| Compound | Space group | Case | Theory | Remark | top zone-centre optical mode [cm⁻¹] | expt. |
|---|---|---|---|---|---|---|
| Fe2Ni3Ag3 | P4mm | - | SevenNet-l3i5 (machine-learned potential) | without LO-TO splitting | 287 | - |
| Sn5Ge3Si4 | P3m1 | - | GFN1-xTB (tight binding) | without LO-TO splitting | 489 | - |
| tetragonal WSi2 | I4/mmm | - | revPBE | without LO-TO splitting | 438 | WSi2 (I4/mmm): highest zone-centre phonon 450 cm⁻¹ (film, Raman scattering) |
| NaYSe2 | R-3m | lattice parameters set to NaYS2 values | DFT (PBE) | without LO-TO splitting | 236 | - |
| α-LiAlO2 | R-3m | - | PBE+D3(BJ) | without LO-TO splitting | 719 | - |
| In2AlP2Sb | I-4m2 | - | DFT-LDA | without LO-TO splitting | 390 | - |
| MoSi2-type Au2Al | - | under an applied pressure of 4 GPa | EAM (force field) | without LO-TO splitting | 238 | - |
| Sc2PtLi | Fm-3m | on the lattice of Sc2PtGa | DFT (PBE) | without LO-TO splitting | 363 | - |
| ordered Sb2S1.5Se1.5 | Pm | - | PET-MAD-S 1.6+D3(BJ) (machine-learned potential) | without LO-TO splitting | 315 | - |
| ScGaO3 | R32 | - | DFT (PBE) | without LO-TO splitting | 627 | - |
| GaP | - | - | DFT-LDA | without LO-TO splitting | 373 | highest zone-centre phonon 364.2 cm⁻¹ (far-infrared ellipsometry) |
| NiPd | P63/mmc | - | DFT (PBE) | without LO-TO splitting | 246 | - |
| TiO2 (anatase) | - | ε_[001] = -1.5%, uniaxial | DFT (PBE) | without LO-TO splitting | 596 | unstrained TiO2 (anatase, I41/amd): highest zone-centre phonon 639 cm⁻¹ (powder, Raman) |
| ordered Cd0.5Hg0.5S0.5Se0.5 | P3m1 | - | DFT-LDA | without LO-TO splitting | 267 | - |
| In2NP | Pmc21 | ε_[100] = +2%, uniaxial | DFT (PBEsol) | without LO-TO splitting | 511 | - |
| CuZn2GaS4 | I-42m | ε_[001] = +1.5%, uniaxial | DFT (PBEsol) | without LO-TO splitting | 350 | - |